Computed values

With r2SCAN, we obtain for rhombohedral Sc2SiS in R-3m, No. 166 a net spin moment of 0.0 μ_B/atom.
Calculations on orthorhombic Mg2GaPN4 in Pmn21, No. 31 with derived from HSE06, and from the study of self-trapping (r2SCAN, with the carrier's self-interaction removed), with any spin-orbit correction yield a calculated separation of the self-trapped hole level from the CBM (any SOC correction included in the gap) of 3.30 eV.
Calculations on CoMoTeO6 in P21212 with r2SCAN+U+rVV10 yield a largest atomic magnetic moment of 2.61 μB, a Js of 0.00 T and an energy of the lowest non-ferromagnetic order relative to the ferromagnetic state of -12 meV per magnetic atom. As measured, it has an ordered moment of 3.59 μB (for Co, 2 K, powder neutron diffraction).
With r2SCAN, on the structure from r2SCAN, of the electrons alone, at long wavelengths, we obtain for orthorhombic Ta2Pt3S8 in Pbam, No. 55 a n (r²SCAN) of 3.206 and a r²SCAN-calculated refractive index anisotropy Δn of 0.455.
Calculations on Ta5W in C2/m with RPBE yield a H adsorption energy (RPBE) of -0.93 eV, a RPBE Ead(OH) of -1.636 eV and a relative adsorption energy Ead(H) − Ead(OH) at the RPBE level of 0.71 eV.
Calculations on tetragonal Ca4LaTe5 in I4/mmm, No. 139 with r2SCAN+rVV10 yield a G-modulus of 28 GPa and a modulus of elasticity in tension of 69 GPa.
With r2SCAN, we obtain for orthorhombic CaCuGe2 in Cmcm, No. 63 a formation enthalpy of -0.4 eV atom⁻¹.
With r2SCAN, we obtain for tetragonal Th2Pd in I4/mcm, No. 140 a volumetric mass density of 11.86 g/cm³, a formation energy ΔEcp relative to the most competing phases of 1 meV per atom, an E_coh of 5.84 eV atom⁻¹ and an electronic density of states at the Fermi level N(EF) of 0.97 per eV per atom.
Calculations on rhombohedral TiZn4 in R-3m, No. 166 with r2SCAN+rVV10 yield a net spin moment of 0.0 μ_B/atom.
With r2SCAN, we obtain for the (100) surface plane of tetragonal Ca16HfGe15N32 in I-4, No. 82 (remark: perhaps lowered by a distortion) a γ_surf of 2.3 J m⁻².
Calculations on tetragonal Ag8Mg16Al7SbTe32 in I-42m, No. 121 with HSEsol yield a calculated E_gap of 1.8 eV.
Calculations on the (130) surface of Na8Tl7Ni8CoF48 in P312 with r2SCAN yield a γ_surf of 1.1 J m⁻².
Calculations on tetragonal Cr3MnAl2 in P4mm, No. 99 with r2SCAN yield a mean E_vac for a set of vacancies of 1.03 eV.
Calculations on monoclinic aluminium selenide (Al2Se3) in Cc, No. 9 with r2SCAN yield a formation enthalpy of -1.0 eV atom⁻¹. In experiments on it, the formation enthalpy is -569 kJ/mol, or -1.18 eV/atom (298 K, thermochemical tables).
With the study of adsorption in HSE06 (starting from r2SCAN's structures), we obtain for the (10-10) surface of NiAuIn2 in P-3m1 a H adsorption energy (HSE06) of -0.249 eV, a CO adsorption energy (HSE06) of -0.96 eV and a HSE06 adsorption energy of H relative to that of CO of 0.71 eV.
With DD-r2SCANH with spin-orbit coupling, we obtain for trigonal LaHfSbO6 in P312, No. 149 a calculated E_gap of 6.4 eV.